Calculated properties

| Compound | Space group | Method | Electron band mass [m_0] | experimental value |
|---|---|---|---|---|
| La2(CN2)NCl | Cmmm | r2SCAN | 1.10 | - |
| RbAs2F7 | P1 | r2SCAN | 3.00 | - |
| LiAlSnO4 | Imma | r2SCAN | 0.38 | - |
| C6H8CaN2O8S2 | P-1 | r²SCAN+rVV10 | 5.40 | - |
| RbNaTiS3 | Cmcm | r²SCAN+rVV10 | 0.89 | - |
| Cs3CeU2S6 | C2/m | r²SCAN+rVV10 | 0.47 | - |
| CrGeNbO6 | P42nm | r²SCAN+U | 2.40 | - |
| C8H24Br2N4 | P21/c | r²SCAN+rVV10 | 1.20 | - |
| C18H20CuN4O6 | P-1 | r²SCAN+rVV10 | 24.00 | - |
| 2H-molybdenum diselenide | P63/mmc | r²SCAN+rVV10 | 0.62 | MoSe2 (1H monolayer, P63/mmc): electron mass 0.8 m_e (monolayer, temperature dependence of Shubnikov-de Haas oscillation amplitude) |
| Ca2AgBiSe4 | P2/m | r²SCAN+rVV10 | 0.30 | - |
| In2NbCl6 | P21/c | r²SCAN+rVV10 | 4.50 | - |
| Cr2TiS4 | C2/m | HSE06 | 0.86 | - |
| L-Mg2NF | - | r2SCAN | 0.32 | - |
| Rb3Pm2SmO6 | C2/m | r2SCAN | 0.61 | - |
| C14H16N2O2 | P21 | r²SCAN+rVV10 | 5.70 | - |
| Ba2InOsO6 | Fm-3m | r2SCAN | 2.50 | - |
| Sr(N3)2 | Fddd | r2SCAN | 0.85 | - |
| CoInZrSe3 | Cmcm | r2SCAN | 0.76 | - |
| RaFeN3 | Cmcm | r2SCAN | 1.10 | - |
| Rb2Na2SeS | P4mm | r²SCAN+rVV10 | 0.29 | - |
| Bi6WO12 | R-3 | r2SCAN | 1.20 | - |
| Sr2PbF8 | Cm | r2SCAN | 1.00 | - |
| LiPbVCl6 | P312 | r²SCAN+U | 31.00 | - |
| C7H6BFO3 | P-1 | r²SCAN+rVV10 | 10.00 | - |
| Fe2CrSe4 | Cm | r2SCAN | 3.30 | - |
| LaPu2N4 | Cmc21 | r2SCAN | 1.20 | - |
| PZT 50/50 (Pb2ZrTiO6) | Cm | r2SCAN | 1.70 | - |
| monoclinic iron(III) niobate | P2/c | r²SCAN+U | 15.00 | - |
| C11H6ClN4O3Re | P-1 | r²SCAN+rVV10 | 4.60 | - |
| Rb2ScIO6 | R-3m | r2SCAN | 2.50 | - |
| NaIn2GaF6 | Fm-3m | r2SCAN | 0.48 | - |